crystal	case	functional	cell volume per atom [A^3/atom]	experiment
Heusler TiCu2Al	+2% biaxial strain in the (110) plane	HISS	13.8	unstrained TiCu2Al (Fm-3m): volume = 13.66 Å³/atom (diffraction)